First-principles data

BaSrHfZrO6 (R-3m), +1% uniaxial strain along [1-100] by PBEsol => mean atomic volume 14 Å³ per atom
CoPtNi6Si4 (Pm, #6), +1.6% uniaxial strain along [010] by PBE => mean atomic volume 12 Å³ per atom
GeSb2S2Te2 (Imm2, #44) by PET-OMat-S (machine-learned potential) => mean atomic volume 32 Å³ per atom
NbWTa2Ge8 (Pmmm, #47) by AM05 => mean atomic volume 16 Å³ per atom
SnS (P-6m2) by AM05 => mean atomic volume 24 Å³ per atom; vs measured: SnS (Pnma): volume = 24.19 Å³/atom (diffraction)
zinc-blende CuCl, +4.5% uniaxial strain along [110] by PBE => mean atomic volume 20 Å³ per atom; vs measured: unstrained CuCl (F-43m): volume = 19.90 Å³/atom (diffraction)
Ta2Se5 (Cmmm, #65) by r2SCAN => mean atomic volume 28 Å³ per atom
Ga2AlPAs2 (P3m1, #156), -0.5% biaxial strain in the (0001) plane by MACE-MPA-0 (machine-learned potential) => mean atomic volume 22 Å³ per atom